crystal & space group & system & observed & method & atomic volume [Å³ per atom] \\
\hline
NbZn2Ga & P4/mmm & - & - & SevenNet-l3i5 (machine-learned potential) & 15.5 \\
SrLiZn2Ga & Imm2 & - & - & HSE12+SOC & 21.7 \\
CsAu & P-6m2 & - & CsAu (Pm-3m): volume 38.71 Å³/atom (diffraction) & MS1 & 50.6 \\
Na2BaSrSb2 & P-4m2 & - & - & DFT (LDA) & 36.5 \\
3R-NbS2 & R3m & - & - & r2SCAN+D3(BJ)-ATM+SOC & 19.7 \\
LaPtSi & I41md & (001) biaxial strain, ε = -1.5% & - & vdW-DF-cx & 21.6 \\
TaMo4 & R-3m & - & - & OFR2 & 15.8 \\
Ta2WSiC4 & P3m1 & -1.6% biaxial strain in the (0001) plane & - & r2SCAN+SOC & 12.6 \\